First-principles data

Within r2SCAN+rVV10, RuIn24Si11S36 (P1) is found to have a total magnetic moment per atom of 0.0 μB per atom.
Within HSE06, Bi3GaO6 (Cmc21) is found to have a total magnetic moment per atom of 0.0 μB per atom.
BiTi5 (Cmmm) was studied in r2SCAN+rVV10, where its total magnetic moment per atom equals 0.0 μB per atom.
Within optB86b-vdW, Sn4TeS3 (Pm) is found to have a total magnetic moment per atom of 0.0 μB per atom.
Cd2OS (I-42d) was studied in r2SCAN, where its total magnetic moment per atom equals 0.0 μB per atom.
IrFeTi2Sb2 (I-42d) was studied in r2SCAN, where its total magnetic moment per atom equals 0.2 μB per atom.
orthorhombic NiMnSi was studied in r2SCAN, where its total magnetic moment per atom equals 1.0 μB per atom. Experimentally, it has a net moment of 0.873 μB/atom.
LaNi4(AsO3)(AsO5)(AsO4) (P1) was studied in r2SCAN+U+rVV10, where its total magnetic moment per atom equals 0.0 μB per atom.
Within r2SCAN, TlHf4N2 (Cmcm) is found to have a total magnetic moment per atom of 0.0 μB per atom.
Within r2SCAN+rVV10, CrIn31Te16S32 (Cm) (remark: the magnetic order is undecided) is found to have a total magnetic moment per atom of 0.0 μB per atom.
InTe3 (Cmcm) was studied in rev-vdW-DF2, where its total magnetic moment per atom equals 0.0 μB per atom.
Al8Ga7ScAg16S32 (I-4) was studied in r2SCANh, where its total magnetic moment per atom equals 0.0 μB per atom.